CuBi3O6 (space group P2/m)
functional: MACE-MPA-0 (machine-learned potential)
shear modulus (Hill average): 27.66 GPa
Young's modulus (Hill average): 74.59 GPa
Poisson's ratio (Hill average): 0.349
longitudinal speed of sound in a polycrystal: 3.719 km/s
transverse speed of sound in a polycrystal: 1.793 km/s
elastic Debye temperature: 242.3 K

AgRb$_{2}$GaF$_{6}$ (silver rubidium gallium fluoride) (space group P$\bar{3}$m1)
functional: r2SCAN
volume: 18.8 Å³/atom

Au6 B1 Sn2 (space group Fm$\bar{3}$m)
functional: PET-OMat-S (machine-learned potential)
volume: 18.8 Å³/atom

plumbic oxide (space group P4$_{2}$/mnm), with the lattice vectors of SnO$_{2}$
functional: r2SCAN
mean distance to the nearest neighbour: 2.047 Å
mean distance from the Pb site to its 6 nearest neighbours: 2.068 Å

ditantalum carbide (space group R$\bar{3}$m)
functional: r2SCAN
volume: 13.9 Å³/atom
measured: Ta2C (P-3m1): volume 13.77 Å³/atom (293 K, diffraction)

ZnCd$_{2}$Te$_{3}$ (zinc cadmium telluride) (space group P3m1)
functional: r2SCAN
volume: 33.0 Å³/atom

C6 Hf1 Si5 (space group R3), +1.5% (0001) biaxial strain
functional: HSE06
calculated smallest direct gap: 3.030 eV

Tl2CdPbBr6 (space group R3)
functional: BLYP
volume: 39.6 Å³/atom